When Co2Pd2Pt [I4/mmm, No. 139] is calculated with DFT (r2SCAN), the energy by which FM order is favored over the best competing order is 30 meV per magnetic atom.
We ran DFT (r2SCAN) on the (11-1) surface of CsAg7Bi8F32 [Cm] and found that its surface formation energy is 0.32 J m-2.
When LiCu15B16OSe31 [P1, No. 1] is calculated with r2SCANh, the average volume per atom is 16.7 Å³ per atom.
When SrCaBiTaO6 [P2_1, No. 4] is calculated with DFT (r2SCAN), the average volume per atom is 14.3 Å³ per atom.
When AgCd4Al(BF4)4F10 [P-1] is calculated with r2SCAN+rVV10, the average volume per atom is 12.4 Å³ per atom.
When NiRe2O8 [P-3m1] is calculated with r2SCAN+U, the bulk modulus is 23 GPa.
We ran DFT (r2SCAN) on MnPd15S16(021) [C2/m, No. 12] and found that its surface formation energy is 0.92 J m-2.
When Ca3CdO4 [P-3m1, No. 164] is calculated with r2SCAN+rVV10, the heat of formation is -2.79 eV/atom.
We ran DFT (r2SCAN) on Ni6Rh3Sb7Te5 [P31m, No. 157] and found that its magnetic moment is 0.00 μB per atom.
We ran G₀W₀@r2SCAN on Zr5TiMo12O47Se [P1] (start: r²SCAN) and found that its G0W0-corrected r2SCAN minimum direct band gap is 3.33 eV and its G₀W₀/r²SCAN gap difference E_g(direct) − E_g(fundamental) is 0.01 eV.
When Ta5W17SiSb [I4mm] is calculated with DFT (r2SCAN), the calculated density is 17.26 g cm⁻³, the atomisation energy per atom is 7.65 eV/atom and the total DOS at the Fermi energy is 0.439 per eV per atom.
We ran DFT (r2SCAN) on Mn8CoNiPt6 [Ama2, No. 40] and found that its calculated band gap is 0.00 eV.
When Bi2B3Br3 [I4/mcm] is calculated with hybrid DFT (HSE06), the calculated band gap is 2.04 eV.
In the lab, PbMoO4 (I41/a) shows a volume of 14.88 Å³/atom (diffraction). We ran DFT (r2SCAN) on wulfenite (PbMoO4) and found that its average volume per atom is 15.0 Å³ per atom.
We ran r2SCAN+rVV10 on Ca2Bi12Se7S14 [R-3, No. 148] and found that its heat of formation is -0.57 eV/atom.
We ran DFT (r2SCAN) on Tm3Sc2Ru2(100) [C2/c, No. 15] and found that its work function Φ is 2.62 eV.
When KRh14Te2 [P4/mmm] is calculated with r2SCAN+rVV10, the calculated band gap is 0.00 eV.
We ran r2SCAN+rVV10 on Mg20Sb13 [R-3m, No. 166] and found that its average volume per atom is 29.4 Å³ per atom.
When a neutral vacancy on the N sublattice (V_N) in Li2ScHfN3 [P2/m, No. 10] is calculated with DFT (r2SCAN), the total magnetic moment difference (cell with one vacancy minus perfect cell) is 0.00 Bohr magnetons.
We ran DFT (r2SCAN) on fcc Sm (remark: 4f moments left out) and found that its magnetic moment is 0.00 μB per atom.
We ran DFT (r2SCAN) on Pd7Al13 [Cm, No. 8] and found that its calculated band gap is 0.00 eV.
We ran DFT-PBEsol on ZnReSiO2N2(010) [Cm, No. 8] and found that its surface formation energy is 1.96 J m-2.
When CuGeB6 [Cmce, No. 64] is calculated with DFT (r2SCAN), the calculated band gap is 1.06 eV.
When Zr19TiSb12N3Te [P312] is calculated with DFT (r2SCAN), the heat of formation is -0.99 eV/atom.